Simulation summary

Crystal	Space group	System	Method	Remark	Average volume per atom [A^3/atom]	experiment
Zr4NiGe	I422	-	r2SCAN+rVV10	-	19.1	-
C16 NiZr2	I4/mcm	-	DFT (PBEsol)	-	17.7	volume = 18.47 Å³/atom (diffraction)
La2P	I41/amd	-	DFT (PBEsol)	-	32.3	-
mercury(I) fluoride	I4/mmm	under 2 GPa	HSE06+D3	-	18.1	HgF (I4/mmm) at ambient pressure: volume = 18.25 Å³/atom (diffraction)
Na3HF2	Immm	-	r2SCAN meta-GGA	-	12.6	-
ZnSnSe2	Cm	-	PET-OMAD-S (machine-learned potential)	-	27.0	-
Nb2HfZrN4	P3m1	-	HSE06 hybrid DFT	-	11.1	-
GaCuAu	P3m1	-	MACE-MPA-0 (machine-learned potential)	-	15.5	-
PtRh2Ru	I-4m2	-	DFT-LDA	-	13.6	-
Al2CdSiN4	I-42m	under 10 GPa	HSE06 hybrid DFT	-	10.5	-
CdRuSrH6	Cm	-	DFT (PBEsol)	doubtful: it relaxed to a cell whose proportions differ from the given one's by over 8%	10.7	-
GaAuLi2	F-43m	-	optB88-vdW	-	15.2	volume = 14.81 Å³/atom (diffraction)